First-principles data

InGa2PBi2 (I-4m2) by GGA-PBEsol -> crystal density 6.656 g/cm³, nearest-neighbor distance averaged over all atoms 2.617 Å, a 4.318 Å, c-axis lattice parameter 18.82 Å, average nearest-neighbor distance at the 4-coordinate Bi site 2.774 Å
ordered Ga$_{0.5}$Al$_{0.5}$Bi (P$\bar{4}$m2) by GGA-PBE -> mean atomic volume 33.4 Å3/atom
hexagonal cadmium telluride by GGA-PBEsol (remark: without LO-TO splitting) -> highest phonon wavenumber at q = 0 (without LO–TO splitting) 145 cm⁻¹ [measured: CdTe (F-43m): highest zone-centre phonon 141 cm⁻¹ (Raman scattering)]
Bi3InSeTe5 (Cm) by GGA-PBEsol -> mean atomic volume 32.6 Å3/atom
zirconium nitride (Fm$\bar{3}$m), in the TiN lattice by optB88-vdW -> DOS within ~0.2 eV of E$_{F}$ 0.258 states/eV per atom, avg. Fermi velocity v$_{F}$ 12.23 10⁵ m/s
ZrTiO4 (P-4m2), at 6 GPa by GGA-PBE -> a 3.489 Å, c-axis lattice parameter 5.162 Å, crystal density 5.367 g/cm³, nearest-neighbor distance averaged over all atoms 1.989 Å, shortest O nearest-neighbour distance 1.960 Å, distance from oxygen to the furthest atom in its first coordination sphere 2.017 Å [measured: ZrTiO4 (orthorhombic, Pbcn) at ambient pressure: density 5.15 g/cm³ (theoretical density from unit cell)]
cubic CaZrO3 (Pm-3m) by GGA-PBEsol -> Poisson's ratio (Voigt–Reuss–Hill average) 0.277, isotropic aggregate V$_{P}$ 8.090 km s⁻¹, polycrystalline shear wave velocity 4.496 km s⁻¹, θ$_{D}$ from elastic constants 622.0 K
ordered K$_{0.5}$Li$_{0.5}$TaO$_{3}$ (R3) by MACE-MPA-0 (machine-learned potential) -> lowest ω$_{opt}$(Γ) (< 0 if imaginary) 48.58 cm⁻¹
rock-salt strontium telluride (Fm$\bar{3}$m), -3.6% biaxial strain parallel to (111) by GGA-PBEsol -> a 6.525 Å, crystal density 5.163 g/cm³, nearest-neighbor distance averaged over all atoms 3.262 Å, shortest Te nearest-neighbour distance 3.262 Å, distance from tellurium to the furthest atom in its first coordination sphere 3.262 Å, strain component in the direction normal to (111) 3.311 % [measured: unstrained SrTe (rock salt, Fm-3m): a = 6.65 Å; unstrained SrTe (rock-salt, Fm-3m): density 4.83 g/cm³]
Si$_{2}$TiW (Pmc2$_{1}$), -0.75% uniaxial deformation along [010] by GGA-PBEsol -> mean atomic volume 14.1 Å3/atom
ordered Cd$_{0.5}$Hg$_{0.5}$S (P3m1), +2% strain along the [0001] axis, no transverse cell relaxation by GGA-PBE -> calculated band-gap energy 0.32 eV
GeO$_{7}$Sc$_{2}$Si (Cm), +0.8% biaxial strain parallel to (001) by rigid-ion Morse (force field) -> mean atomic volume 12.2 Å3/atom